Computed values

- W3MoCu2Ga10 (space group P4/mmm), cell parameters taken from W3MoCu2Al10: r²SCAN calculated band gap 0.0 eV
- C18H10Br2N2 (space group P21/c): HISS calculated smallest direct gap 3.268 eV, hole mass (harmonic mean over directions) 2.807 m_e
- SnZnSSe (space group P3m1), +1% (0001) biaxial strain: TASK calculated band gap 1.7 eV
- Ag3PO4 (space group P-43n), +1.6% uniaxial strain along [001]: sX-LDA onset of strong absorption (10 per μm) 4.936 eV, reflectance at 589 nm 10.18 %, refractive index at 589 nm 1.937, extinction coefficient at 589 nm 0.022, refractive index at 193 nm 2.319, extinction coefficient at 193 nm 0.493; vs observed: unstrained Ag3PO4 (P-43n): refractive index = 1.975 (powder, at 589 nm, grain immersion in index oils)
- lithium monouranate (space group I4/mmm): TASK calculated band gap 2.6 eV
- In3Ga3NP4As (space group P1), +0.75% (010) biaxial strain: r²SCAN0 calculated smallest direct gap 1.804 eV
- Hf2Co3Ni4 (space group C2/m), -1.6% biaxial strain in the (010) plane: r²SCAN density of states within about 0.2 eV of the Fermi level 0.706 states/eV per atom, spin polarisation near the Fermi level -31.88 %, largest spin moment on one atom 1.556 μB, energy relative to the unstrained cell 6.953 meV/atom, mean in-plane stress, positive in tension -5.463 GPa
- Cs2AgPbBr5Cl (space group I4mm): GGA-PBEsol density of states within about 0.2 eV of the Fermi level 0.136 states/eV per atom
- LiMnC2O6 (space group R-3): GGA-PBEsol formation energy -1.6 eV per atom
- In5AuSb6 (space group C222): GGA-PBEsol volume 34 Å³ per atom
- C8H6Cl4 (space group P-1): r²SCAN+D4 calculated band gap 3.5 eV
- Ti5Sn3 (space group P63/mcm): HSE (remark: doubtful: it includes the strain energy of another functional's geometry) formation energy -0.4 eV per atom